Computed values

Compound & Space group & Case & Functional & Remark & Result & lab value \\
\hline
SbCr2AlO6 & R3, rhombohedral & - & DFT-PBEsol & - & elastic Debye temperature 571.3 K & - \\
UCuSn & P63/mmc, hexagonal & (0001)-plane biaxial strain: +3%, cell clamped out of plane & DFT-PBEsol & - & net moment 0.89 μB per atom & - \\
Mg2ZnCdSeTe3 & Pm & - & r2SCANh & - & theoretical smallest direct gap 2.507 eV & - \\
Cs2AgCuTe2 & P-6m2 & - & DFT (r2SCAN) & - & energy of formation -0.72 eV per atom & - \\
Mg4ZnGa & P4/mmm, tetragonal & - & hybrid DFT (HSE06) & - & density of states within about 0.2 eV of the Fermi level 0.361 states/eV per atom & - \\
NaTlHg2Sb2 & P-3m1, trigonal & - & DFT-PBEsol & without LO-TO splitting & top optical phonon 137 cm⁻¹ & - \\
Ni2Co7 & Immm & -1% biaxial strain in the (100) plane & DFT-PBEsol & - & net moment 1.39 μB per atom & - \\
Ga4Y3N7 & R3m & - & DFT-PBEsol & - & volume 11.5 Å³ per atom & - \\
wurtzite-stannite copper cadmium germanium sulfide & - & (010)-plane biaxial strain: -1% & DFT (r2SCAN) & - & volume 19.6 Å³ per atom & unstrained Cu2CdGeS4 (Pmn21): volume = 19.85 Å³/atom (diffraction) \\
ditungsten nitride & P42/mnm, tetragonal & - & SevenNet-l3i5 (machine-learned potential) & - & volume 12.5 Å³ per atom & - \\
Lu2Mn2O3Se2 & I4/mmm & on the lattice of Lu2Fe2O3Se2 & DFT-PBEsol & - & mean distance to the nearest neighbour 2.196 Å; mean distance from the Mn site to its 2 nearest neighbours 1.899 Å & - \\
Ba2LaCr3O8 & P4/mmm, tetragonal & - & DFT (r2SCAN) & - & largest spin moment on one atom 2.720 μB & - \\